Simulation summary

Within r²SCAN, TiVSb (space group Pmmn, orthorhombic) is found to have a logarithmic derivative of the magnetic moment with respect to volume of 3.78 and an inverse volume compressibility of 99.3 GPa.
Within r2SCAN+rVV10, GaCr4Te8 (space group F-43m, cubic) is found to have a logarithmic derivative of the magnetic moment with respect to volume of 0.59 and an inverse volume compressibility of 43.0 GPa.
Within r²SCAN, WFe5 (space group P4/mmm, tetragonal) is found to have a logarithmic derivative of the magnetic moment with respect to volume of 0.96 and an inverse volume compressibility of 195 GPa.
ScCo2Sb (space group Fm-3m) was studied in r²SCAN, where its logarithmic derivative of the magnetic moment with respect to volume equals 1.12 and its inverse volume compressibility equals 147 GPa.
CoSi (space group C2/m, monoclinic) was studied in r²SCAN, where its logarithmic derivative of the magnetic moment with respect to volume equals 2.87 and its inverse volume compressibility equals 228 GPa. In the lab, CoSi (P213) shows a bulk modulus of 207 GPa.
Within r²SCAN, EuAg4Sb2 (space group R-3m, rhombohedral) is found to have a logarithmic derivative of the magnetic moment with respect to volume of 0.06 and an inverse volume compressibility of 57.9 GPa.
Within r²SCAN, WPd6Ga (space group P4/mmm, tetragonal) is found to have a logarithmic derivative of the magnetic moment with respect to volume of 5.17 and an inverse volume compressibility of 200 GPa.
Y2Ge (space group P-62m, hexagonal) was studied in r²SCAN, where its logarithmic derivative of the magnetic moment with respect to volume equals 0.13 and its inverse volume compressibility equals 68.4 GPa.
Within r²SCAN, Y2CoRhAl (space group Imm2, orthorhombic) is found to have a logarithmic derivative of the magnetic moment with respect to volume of 5.68 and an inverse volume compressibility of 91.0 GPa.
Ca3TaO6 (space group R-3, rhombohedral) was studied in r²SCAN, where its logarithmic derivative of the magnetic moment with respect to volume equals 0.17 and its inverse volume compressibility equals 110 GPa.
La4Ge2As (space group I-42d, tetragonal) was studied in r²SCAN, where its logarithmic derivative of the magnetic moment with respect to volume equals 7.22 and its inverse volume compressibility equals 55.4 GPa.
Within r²SCAN, HfFeIrIn (space group F-43m, cubic) is found to have a logarithmic derivative of the magnetic moment with respect to volume of 1.23 and an inverse volume compressibility of 163 GPa.
Sc5Bi3S (space group P63/mcm) was studied in r²SCAN, where its logarithmic derivative of the magnetic moment with respect to volume equals 3.94 and its inverse volume compressibility equals 74.6 GPa.
Ti2VAl3 (space group Cmmm) was studied in r²SCAN, where its logarithmic derivative of the magnetic moment with respect to volume equals 2.82 and its inverse volume compressibility equals 113 GPa.
ordered Hf2.5Ti0.5Rh2 (space group P4/mmm, tetragonal) was studied in r²SCAN, where its logarithmic derivative of the magnetic moment with respect to volume equals 1.31 and its inverse volume compressibility equals 166 GPa.
ordered V3W0.5Mo0.5 (space group P4/mmm, tetragonal) was studied in r²SCAN, where its logarithmic derivative of the magnetic moment with respect to volume equals 8.54 and its inverse volume compressibility equals 183 GPa.
Within r²SCAN, AgCu4(AsO4)3 (space group C2/c, monoclinic) is found to have a logarithmic derivative of the magnetic moment with respect to volume of 0.05 and an inverse volume compressibility of 74.6 GPa.
Within r2SCAN+U, Sr4CoTiO8 (space group Cmmm) is found to have a logarithmic derivative of the magnetic moment with respect to volume of 1.35 and an inverse volume compressibility of 136 GPa.
Within r²SCAN, CrAl6 (space group Cmcm) is found to have a logarithmic derivative of the magnetic moment with respect to volume of 3.52 and an inverse volume compressibility of 91.2 GPa.
ordered Y3In0.75Al0.25 (space group P4/mmm, tetragonal) was studied in r²SCAN, where its logarithmic derivative of the magnetic moment with respect to volume equals 0.87 and its inverse volume compressibility equals 49.0 GPa.
VCr4Mn5 (space group P4/mmm, tetragonal) was studied in r²SCAN, where its logarithmic derivative of the magnetic moment with respect to volume equals 0.94 and its inverse volume compressibility equals 88.7 GPa.
Cu4S2Cl5 (space group P-1, triclinic) was studied in r²SCAN, where its logarithmic derivative of the magnetic moment with respect to volume equals 0.18 and its inverse volume compressibility equals 17.7 GPa.
Ba3ScHf2O9 (space group P-3m1, trigonal) was studied in r²SCAN, where its logarithmic derivative of the magnetic moment with respect to volume equals 0.39 and its inverse volume compressibility equals 152 GPa.
Within r²SCAN, Hf2CoAl3 (space group P6_3/mmc, hexagonal) is found to have a logarithmic derivative of the magnetic moment with respect to volume of 0.91 and an inverse volume compressibility of 137 GPa.